As measured, Al0.5Ga1.5O3 (alloy, monoclinic beta, C2/m) has a band gap of 5.15 eV (film, XPS energy loss onset). GW (G₀W₀@PBE) gives AlGa3O6 (R3) a calculated direct band gap of 5.054 eV.
DFT-PBEsol predicts that GeSi3O8 (C2) has a calculated direct band gap of 4.766 eV.
PBE+D3(BJ) gives InGa3S4 (P3m1, no. 156) (+1.5% axial strain in the [1-100] direction) a calculated direct band gap of 1.081 eV.
GW (G₀W₀@PBEsol) predicts that MgCdHgSe3 (P3m1, no. 156) has a calculated direct band gap of 0.762 eV.
Experiment gives SnO2 (rutile, P42/mnm) a band gap of 3.5 eV. HSEsol predicts that SnO2 (P63mc) has a calculated direct band gap of 3.038 eV.
DFT-PBEsol gives In2AlGaTe6 (P1) a calculated direct band gap of 0.597 eV.
HSEsol gives MgCdSn2O6 (R3, no. 146) (P = 8 GPa) a calculated direct band gap of 3.433 eV.
DFT-PBE gives Sr3ZrTi2O9 (P-3m1, no. 164) (+1.5% axial strain in the [0001] direction) a calculated direct band gap of 2.434 eV.